formula, space group, case, method, result, experimental value
orthorhombic FeB4, "Pnnm, no. 58", "ε_[010] = +2%, uniaxial", r²SCAN, unit cell dimension a 4.490 Å; lattice constant b 5.359 Å; c lattice constant 2.987 Å; theoretical density 4.579 g/cm3; avg. NN distance r_NN 1.772 Å; shortest bond length from Fe to its first coordination sphere 2.000 Å, "FeB4 (orthorhombic Pnnm): a = 4.579, b = 5.298, c = 2.999 Å (single crystal X-ray diffraction, on the paper's own axes)"
monoclinic ZnPb3SSe3, "Cm, no. 8", lattice parameters set to Pb3CdSSe3 values, HSE, incompressibility 17 GPa, -
rhombohedral Au2Ti2C, "R-3m, no. 166", -, MACE-MPA-0 (machine-learned potential), volume per atom 15.0 Å^3/atom, -
rhombohedral Mn2Se3, "R-3, no. 148", -, HSEsol, magnetic moment per atom 0.01 μB per atom, -